crystal  space group  system  functional  volume [Å³ per atom]  measured
cubic hafnium platinum silicide (HfPtSi)  F-43m  +3% axial strain in the [001] direction  PBE  19.1  unstrained HfPtSi (Pnma): volume = 15.91 Å³/atom (diffraction)
monoclinic indium gallium aluminum selenide (In2GaAlSe6)  Cm  -  PBE  31.6  -
trigonal GaBP2  P3m1  -1% (0001) biaxial strain  PW91  16.0  -
cubic SrVO3  Pm-3m  -0.5% biaxial strain in the (110) plane  PET-OMat-S (machine-learned potential)  11.9  unstrained SrVO3 (Pm-3m): volume = 11.32 Å³/atom (diffraction)
monoclinic CdZnSSe  Cm  +1.5% (010) biaxial strain  Stillinger-Weber (force field)  24.2  -
Pt2Pb7Sn  Cm  -1% biaxial strain in the (001) plane  PET-OMAD-S (machine-learned potential)  26.3  -
monoclinic Ge2STe  Cm  -1.2% axial strain in the [100] direction  rev-vdW-DF2  24.8  -
h-BN  P63/mmc  +1.5% uniaxial strain along [1-100]  r²SCAN+rVV10  9.0  unstrained BN (P63/mmc): volume = 9.04 Å³/atom (diffraction)
orthorhombic CoNiGeSi  Pmc2_1  -1% axial strain in the [001] direction  PET-MAD-S 1.6 (machine-learned potential)  12.3  -
alpha-WSi2  -  +1% (001) biaxial strain  PBE  13.9  unstrained WSi2 (I4/mmm): volume = 13.48 Å³/atom (diffraction)
HfTiZr2O8  I-42m  -0.75% uniaxial strain along [001]  r2SCAN  10.9  -
GeSi7  C2/m  -0.75% biaxial strain in the (010) plane  Tersoff (force field)  20.1  -
tetragonal ruthenium cobalt nickel silicide (RuCoNi2Si8)  P4mm  -0.5% (001) biaxial strain  PET-OMat-S (machine-learned potential)  13.6  -
tetragonal barium zirconium tin oxide (Ba3ZrSn2O9)  P4/mmm  +1.2% (001) biaxial strain  rigid-ion Morse (force field)  14.5  -
orthorhombic titanium tin sulfide (TiSnS4)  Imma  -  PBEsol  21.2  -
trigonal In6PAs4Sb  P3m1  -1.2% axial strain in the [0001] direction  PET-OMat-S (machine-learned potential)  30.0  -